Q: What does r2SCAN+rVV10 give for Na2BaSnS4 [No. 122]?
A: The calculated energy gap is 2.33 eV.
In the lab, it shows a band gap of 3.27 eV (powder).

Task: estimate the r2SCAN result for Ca2Mn3O8 [No. 12].
Answer: calculated energy gap 2.11 eV

Q: What does HSE06 give for MgCl2·2H2O [C2/m]?
A: The calculated energy gap is 6.90 eV.

Q: What does PBE0 give for bradleyite (Na3Mg(CO3)(PO4))?
A: The calculated energy gap is 7.21 eV.